Calculated properties

At the r²SCAN, from the Fermi surface level, the Hf-Fe-Al compound HfFeAl (space group P-62m, #189) shows an average plasma frequency of 2.63 eV.
According to r²SCAN, from the Fermi surface, L12 TaIr3 (space group Pm-3m) has an average plasma frequency of 5.45 eV.
According to r²SCAN, from the Fermi surface, the Ta-Co-Ga-Al compound Ta<sub>3</sub>Co<sub>6</sub>Ga<sub>2</sub>Al (space group Immm, #71) has an average plasma frequency of 3.06 eV.
According to r²SCAN, from the Fermi surface, B20 nickel monosilicide has an average plasma frequency of 2.87 eV. As measured, NiSi (Pnma) has a plasma energy of 3.8 eV (Drude fit to optical constants).
At the r²SCAN, from the Fermi surface level, L21 Co<sub>2</sub>FeAl shows an average plasma frequency of 5.71 eV.
At the r²SCAN, from the Fermi surface level, C8 Hf4 S5 Zr8 (space group R3m, #160) shows an average plasma frequency of 2.08 eV.
At the r²SCAN, from the Fermi surface level, the Ta-Co-Ga compound Ta<sub>2</sub>Co<sub>3</sub>Ga (space group P6<sub>3</sub>/mmc, #194) shows an average plasma frequency of 2.86 eV.
At the r²SCAN, from the Fermi surface level, full-Heusler Ru<sub>2</sub>VSi shows an average plasma frequency of 2.18 eV.
At the r²SCAN, from the Fermi surface level, BaAl4 (space group I4/mmm) shows an average plasma frequency of 3.84 eV.
At the r²SCAN, from the Fermi surface level, the Ti-Ta-Co-Ga compound TiTaCo<sub>3</sub>Ga (space group P3m1, #156) shows an average plasma frequency of 1.73 eV.
At the r²SCAN, from the Fermi surface level, ScTaW2C4 (space group No. 62) shows an average plasma frequency of 1.53 eV.
At the r²SCAN, from the Fermi surface level, the cobalt aluminum silicide Co<sub>3</sub>AlSi<sub>4</sub> (space group R-3m, #166) shows an average plasma frequency of 4.44 eV.
According to r²SCAN, from the Fermi surface, the yttrium cobalt silicide YCo<sub>2</sub>Si<sub>2</sub> (space group I4/mmm, #139) has an average plasma frequency of 4.08 eV.
According to r²SCAN, from the Fermi surface, the manganese germanide Mn<sub>5</sub>Ge<sub>3</sub> (space group P6<sub>3</sub>/mcm, #193) has an average plasma frequency of 2.97 eV.
According to r²SCAN, from the Fermi surface, Co3RuAl4 (space group Im-3m) has an average plasma frequency of 4.64 eV.
According to r²SCAN, from the Fermi surface, the V-Ru-Ir compound VRu<sub>3</sub>Ir<sub>2</sub> (space group P1, #1) has an average plasma frequency of 4.14 eV.